compound; symmetry; system; functional; remark; calculated electronic band gap [eV]; experiment
rhombohedral MgIn2GeO6; R3, #146; on the lattice of CdIn2GeO6; PBE+D3; -; 1.24; -
WC-type VN; P-6m2; at 9 GPa; BLYP; -; 0.00; VN (NaCl type, Fm-3m) at ambient pressure: band gap 0 eV (a metal, no gap)
tetragonal CuZn2AlS4; I-42m, #121; -; PBEsol; -; 1.69; -
scheelite-type calcium selenate; -; -; PBE; -; 3.25; -
orthorhombic MgHf2O5; Cmcm, #63; -2.4% uniaxial strain along [010]; LAK; -; 5.68; -
alpha-cristobalite germanium dioxide; P41212, #92; -; LDA; -; 3.30; GeO2 (rutile, P42/mnm): band gap 4.6 eV (single crystal, spectroscopic ellipsometry)
ilmenite-type MgSnO3; R-3; -; HSE06@PBE; -; 4.14; MgSnO3 (phase not stated): optical gap 3.38 eV (film, direct allowed, spray-deposited from 1:1 Mg:Sn solution, annealed at 500 C, Tauc plot)
monoclinic SnGeSiN4; Pm, #6; -1% uniaxial strain along [100]; HSE06@PBE; -; 3.01; -
ordered Cd0.5Zn0.5F2; -; two-dimensional crystal, +2.4% uniaxial strain along a shortest lattice vector; HSE06@PBE; -; 6.28; -
orthorhombic Pd5AuSn2; Amm2, #38; at 12 GPa; WC+SOC; -; 0.00; -
rhombohedral ordered Mg0.5Cd0.5SnO3; R3, #146; +1% biaxial strain in the (0001) plane; WC; -; 1.60; -
orthorhombic Li4ZrO4 (lithium orthozirconate); Cmcm, #63; -; PBE0@PBE; -; 6.88; -
monoclinic PdAs2 (palladium diarsenide); C2/c, #15; -; HSE06; -; 0.84; -
HfSnS4; -; sheet; PBE; -; 0.25; -
MgTlH3; Pm-3m; +3% biaxial strain in the (110) plane, other dimensions held; PBE; -; 1.02; -
monoclinic ordered Hf0.5Zr0.5Cl4; P2, #3; -; LAK; -; 4.10; -
cubic KPbCl3; -; -; GW (G₀W₀@PBE); -; 3.32; -
BiSn; Fm-3m; -1% uniaxial strain along [110]; PBE; -; 0.00; -
ordered Zr0.75Ti0.25S2; -; two-dimensional crystal, on the lattice of HfZr3S8; r2SCAN; -; 1.19; -
cubic WO2 (tungsten dioxide); Fm-3m, #225; at 6 GPa; r2SCAN; -; 0.00; -
cubic TbIn2Ga; Fm-3m, #225; -; PBEsol; -; 0.00; -
tetragonal TaO2H; P4/mmm, #123; -; GW (G₀W₀@PBE); -; 2.46; -
monoclinic Ga2GeSiO7; Cm, #8; on the lattice of In2GeSiO7; GW (G₀W₀@PBE); -; 3.39; -
monoclinic ordered MgS0.1Se0.8Te0.1; Cm, #8; -; PBEsol+D3(BJ); -; 1.72; -
quartz (silica); P3221, #154; -; PBE0@PBE; -; 8.46; band gap 9.0 eV (quartz, approximate)
potassium nitrate phase IV; -; +1% biaxial strain in the (001) plane; PBE; -; 2.95; -
cubic ordered AlSb0.75P0.25; P-43m, #215; +3% uniaxial strain along [111], other dimensions held; WC; -; 0.68; -
rhombohedral ordered GaP0.875As0.125; R3, #146; +2% biaxial strain in the (0001) plane; PBE+D3(BJ); doubtful: the gap is so narrow that the bands may be crossed or inverted; 0.07; -
tetragonal ordered Ba0.5Ca0.5MnBi2; P4mm, #99; +2% biaxial strain in the (100) plane, other dimensions held; PBE; not the ground state; 0.00; -
trigonal In2GaAs3; P3m1, #156; -; HSE06; -; 0.35; -
cubic BaZrO3; Pm-3m; +1% uniaxial strain along [111]; LAK; -; 3.84; unstrained BaZrO3 (Pm-3m): band gap 4.93 eV (powder, diffuse reflectance)
monoclinic ordered Hf0.5Ti0.5NbN2; P2/m, #10; -2% uniaxial strain along [010]; PBEsol; -; 0.00; -